DFT results

diamond (C), at 9 GPa by DFT-PBEsol => ν$_{H}$ 0.091, polycrystalline longitudinal sound velocity 18.28 km/s, polycrystalline transverse sound velocity 12.27 km/s, θ$_{D}$ from elastic constants 2258 K; vs experiment: C (Fd-3m) at ambient pressure: transverse speed of sound = 12.35 km/s (295 K, Voigt-Reuss-Hill average of measured elastic constants); C (diamond, Fd-3m) at ambient pressure: Poisson's ratio = 0.07 (CVD), longitudinal speed of sound = 18 km/s (293 K), Debye temperature = 1850 K (CVD diamond)